{"compound": "cubic ordered Sr₀.₂₅Ca₀.₇₅FeSn₃", "space_group": "Pm3̄n", "method": "DFT (r2SCAN)", "theoretical energy gap [eV]": 0.00}
{"compound": "trigonal CuMo₂PtS₆", "space_group": "P312", "method": "r2SCAN+rVV10", "theoretical energy gap [eV]": 0.00}
{"compound": "monoclinic Au₂HfO₅", "space_group": "P2₁/c", "method": "DFT (r2SCAN)", "density [g/cm³]": 10.45, "cohesive energy per atom [eV/atom]": 4.90}
{"compound": "Y2ZrN2S2", "space_group": "P21/m", "method": "r2SCAN+rVV10", "net spin moment [μB/atom]": 0.00}
{"compound": "trigonal AlLaSi₂", "space_group": "P3̄m1", "method": "the RPA on the volume (on r2SCAN's orbitals)", "RPA atomic volume [Å³ per atom]": 21.55, "lab value": "volume = 21.80 Å³/atom (diffraction)"}
{"compound": "monoclinic CoGaSb₂", "space_group": "Cm", "method": "r2SCAN+rVV10", "net spin moment [μB/atom]": 0.00}
{"compound": "orthorhombic vanadium(II) phosphate", "space_group": "Cmce", "method": "r2SCAN+U", "volume [Å³ per atom]": 10.3}
{"compound": "Ag4PtSe3", "space_group": "C2/m", "method": "r2SCAN+rVV10", "density [g/cm³]": 8.82, "decomposition energy (negative if stable) [meV per atom]": 167, "cohesive energy per atom [eV/atom]": 3.41, "electronic DOS g(EF) [per eV per atom]": 0.19}
{"compound": "tetragonal AuMn₂Ni", "space_group": "I4/mmm", "system": "(1 1 2) face", "method": "DFT (r2SCAN)", "surface energy σ [J m-2]": 1.54}
{"compound": "rhombohedral Ca₂Fe₆O₁₁", "space_group": "R3̄m", "method": "hybrid DFT (HSE06)", "theoretical energy gap [eV]": 4.12}
{"compound": "MnSi2B2O8", "space_group": "P321", "method": "r2SCAN+U", "volume [Å³ per atom]": 10.1}
{"compound": "orthorhombic Co₃GaSi₂Zr₃", "space_group": "Pnma", "system": "(0 1 1) face", "method": "DFT (r2SCAN)", "work function [eV]": 4.12}